At the r²SCAN+rVV10 level, InSb₃Te₆ in No. 160 shows a cell volume per atom of 32.4 Å3/atom.
According to r2SCAN, La₃Al₅O₁₂ garnet has a cell volume per atom of 11.9 Å3/atom.
At the r2SCAN level, Na₂CuO₂ in No. 71 shows a cell volume per atom of 12.9 Å3/atom.
According to PBEsol, rock-salt ScSe in Fm-3m has a cell volume per atom of 19.6 Å3/atom. As measured, it has a volume of 20.09 Å³/atom (diffraction).
At the r²SCANh level, La11In8Ga12VO48 in C2 shows a cell volume per atom of 13.4 Å3/atom.
At the r²SCAN+rVV10 level, Y₂InSn₃ in No. 38 shows a cell volume per atom of 25.7 Å3/atom.
According to PBEsol, YSc₃O₆ in No. 206 has a cell volume per atom of 12.4 Å3/atom.
At the r2SCAN level, RbFe2P2 in I4/mmm (no spin) shows a cell volume per atom of 19.1 Å3/atom.
At the revTPSS level, La2Pt3Si in Pmc21 shows a cell volume per atom of 20.6 Å3/atom.
At the r2SCAN level, BeP2 in I41/amd shows a cell volume per atom of 15.7 Å3/atom.
According to r2SCAN, LiZr₁₆As₁₅ in No. 229 has a cell volume per atom of 20.3 Å3/atom.
According to r2SCAN, ScZrMnCo₃ in No. 160 has a cell volume per atom of 14.2 Å3/atom.
At the r2SCAN level, Sc₂AsS in No. 194 shows a cell volume per atom of 19.3 Å3/atom.
At the r²SCAN+rVV10 level, ZrMoAl6 in P4/mmm shows a cell volume per atom of 15.9 Å3/atom.
At the r2SCAN level, CaCu5-type ThNi₅ shows a cell volume per atom of 13.7 Å3/atom. In the lab, it shows a volume of 13.96 Å³/atom (diffraction).
According to r²SCANh, KSbTe2 in R-3m has a cell volume per atom of 35.7 Å3/atom.